{"compound": "CaCdF4", "space_group": "P4/mmm", "system": "+1.6% biaxial strain in the (100) plane, other dimensions held", "method": "PET-OMAD-S+D3(BJ) (machine-learned potential)", "minimum optical phonon frequency ω_min at the Γ point (imaginary modes negative) [cm-1]": 96.73}
{"compound": "MgGeO2", "space_group": "Cm", "method": "LDA", "conduction-band effective mass [m_0]": 0.86}
{"compound": "hexagonal Co2Ge", "space_group": "No. 194", "method": "MACE-MPA-0 (machine-learned potential)", "V/N [Å³/atom]": 12}
{"compound": "ZrTi3O8", "space_group": "C222", "method": "PET-OMat-S (machine-learned potential)", "V/N [Å³/atom]": 12}
{"compound": "Nb2C", "space_group": "No. 164", "system": "[11-20]–[0001] shear strain: +1.5%", "method": "PET-OMAD-S (machine-learned potential)", "energy relative to the unstrained structure [meV/atom]": 0.357, "shear stress component [GPa]": 0.510}
{"compound": "PdNi5Sn2", "space_group": "No. 25", "system": "[100]–[010] shear strain: +2.25%", "method": "GGA-PBE", "average nearest-neighbor distance [Å]": 2.584, "d_min(Ni–first shell) [Å]": 2.550, "maximum distance from Ni to its first-shell neighbors [Å]": 2.895}
{"compound": "Ti3Pt3Ni2", "space_group": "No. 72", "method": "GGA-PBE", "V/N [Å³/atom]": 15}
{"compound": "wurtzite GaP", "space_group": "P63mc", "system": "-0.75% biaxial strain in the (0001) plane", "method": "GFN1-xTB (tight binding)", "V/N [Å³/atom]": 22, "lab value": "unstrained GaP (F-43m): volume 20.24 Å³/atom (diffraction)"}
{"compound": "ZrTi2MoSi8", "space_group": "No. 21", "method": "SevenNet-0 (machine-learned potential)", "minimum optical phonon frequency ω_min at the Γ point (imaginary modes negative) [cm-1]": 107.1}
{"compound": "Ba2TiSnO6", "space_group": "No. 225", "method": "GGA-PBEsol", "theoretical density [g/cm^3]": 6.728, "average nearest-neighbor distance [Å]": 2.160, "unit cell dimension a [Å]": 8.095, "mean distance between the barium site and the 12 closest atoms [Å]": 2.862}
{"compound": "Ta2O5", "space_group": "No. 59", "system": "biaxial ε∥ = +0.75%, (100) plane", "method": "GGA-PBE", "conduction-band effective mass [m_0]": 0.49}
{"compound": "NiPt", "space_group": "No. 187", "system": "+2.4% [0001] uniaxial strain", "method": "vdW-DF-C09", "mean density of states in a window of roughly ±0.2 eV centred on EF [states/eV per atom]": 1.816, "mean Fermi speed [10⁵ m/s]": 2.452, "DOS spin polarization near EF [%]": -76.25, "largest atomic spin magnetic moment [μ_B]": 0.801, "axial stress under uniaxial loading (tensile positive) [GPa]": 6.335, "lab value": "unstrained Ni0.5Pt0.5 (alloy, Fm-3m): ordered moment 0.28 μB (for Ni, magnetic diffuse neutron scattering)"}
{"compound": "HgAlO2", "space_group": "No. 166", "method": "GGA-PBEsol", "unit cell dimension a [Å]": 2.881, "c-axis lattice parameter [Å]": 19.31, "theoretical density [g/cm^3]": 9.317, "average nearest-neighbor distance [Å]": 2.142, "d_min(Al–first shell) [Å]": 1.923, "maximum distance from Al to its first-shell neighbors [Å]": 1.923}
{"compound": "Ga2SeTe2", "system": "free-standing 2D crystal", "method": "GGA-PBEsol", "formation energy [eV atom⁻¹]": -0.3}
{"compound": "T′-La2PdO4", "space_group": "No. 139", "method": "optB86b-vdW", "remark": "doubtful", "mean density of states in a window of roughly ±0.2 eV centred on EF [states/eV per atom]": 0.331}
{"compound": "HfSnSi2O8", "space_group": "I-4m2", "system": "-2.4% biaxial strain in the (001) plane", "method": "MACE-MPA-0 (machine-learned potential)", "minimum optical phonon frequency ω_min at the Γ point (imaginary modes negative) [cm-1]": 112.4}
{"compound": "Ru3CoNi4", "space_group": "P2/m", "method": "SevenNet-l3i5 (machine-learned potential)", "bulk modulus [GPa]": 247}
{"compound": "KNaO", "space_group": "F-43m", "system": "at 10 GPa", "method": "r²SCAN", "V/N [Å³/atom]": 15}
{"compound": "TiN", "space_group": "No. 139", "system": "at a pressure of 10 GPa", "method": "GGA-PBE", "mean density of states in a window of roughly ±0.4 eV centred on EF [states/eV per atom]": 0.386}
{"compound": "PtNiAl2", "space_group": "No. 31", "system": "biaxial ε∥ = -1%, (100) plane", "method": "GGA-PBE", "V/N [Å³/atom]": 14}
{"compound": "MnCo2", "space_group": "No. 164", "system": "-1% [1-100] uniaxial strain", "method": "GGA-PBEsol", "unit cell dimension a [Å]": 2.406, "c-axis lattice parameter [Å]": 5.965, "theoretical density [g/cm^3]": 9.526, "average nearest-neighbor distance [Å]": 2.406, "d_min(Co–first shell) [Å]": 2.406, "maximum distance from Co to its first-shell neighbors [Å]": 2.470}
{"compound": "cubic BaTiO3", "space_group": "Pm-3m", "method": "GGA-PBEsol", "calculated energy gap [eV]": 1.8, "lab value": "band gap 3.41 eV (thermal gap from high-temperature equilibrium conductivity (above 600 C), conductivity minimum vs PO2)"}
{"compound": "GaB2N2P", "space_group": "No. 156", "system": "at a pressure of 5 GPa", "method": "LDA", "unit cell dimension a [Å]": 2.958, "c-axis lattice parameter [Å]": 7.346, "theoretical density [g/cm^3]": 4.485, "average nearest-neighbor distance [Å]": 1.632, "d_min(P–first shell) [Å]": 1.865, "maximum distance from P to its first-shell neighbors [Å]": 1.865}
{"compound": "ordered In0.5Al1.5O3", "space_group": "No. 146", "method": "r²SCAN", "remark": "doubtful: it includes the strain energy of another functional's geometry", "formation energy [eV atom⁻¹]": -2.9}
{"compound": "CuGaS2", "space_group": "P3m1", "system": "-1% biaxial strain in the (10-10) plane", "method": "GGA-PBE", "energy relative to the unstrained structure [meV/atom]": 1.470, "half-trace of the in-plane stress tensor (compression negative) [GPa]": -1.236}
{"compound": "ordered Hf0.5Zr0.5", "space_group": "No. 164", "method": "optB86b-vdW", "mean density of states in a window of roughly ±0.2 eV centred on EF [states/eV per atom]": 0.912, "mean Fermi speed [10⁵ m/s]": 3.262}
{"compound": "ZrSi2O6", "space_group": "No. 21", "method": "r²SCAN+SOC", "V/N [Å³/atom]": 17}
{"compound": "HfZrSiGe", "space_group": "No. 6", "method": "PET-OMAD-S (machine-learned potential)", "bulk modulus [GPa]": 131}
{"compound": "ordered In0.5Ga0.5P", "space_group": "No. 156", "system": "[11-20]–[1-100] shear strain: +3%", "method": "GGA-PBEsol", "remark": "without LO-TO splitting", "ω_max(Γ) [cm-1]": 353, "lab value": "unstrained In0.5Ga0.5P (alloy, F-43m): highest zone-centre phonon 372 cm⁻¹ (infrared transmission)"}
{"compound": "Pb2InVO6", "space_group": "No. 123", "method": "GGA-PBEsol", "remark": "doubtful: it includes the strain energy of another functional's geometry", "formation energy [eV atom⁻¹]": -1.6}
{"compound": "SnO", "space_group": "No. 31", "system": "[001]–[100] shear strain: +5.4%", "method": "PBE+D3(BJ)", "calculated Eg^dir [eV]": 1.864, "lab value": "unstrained SnO (P4/nmm): smallest direct gap 2.5 eV"}
{"compound": "MgCu2", "space_group": "Fd-3m", "method": "RPBE+D3", "calculated energy gap [eV]": 0.0, "lab value": "band gap 0 eV (a metal, no gap)"}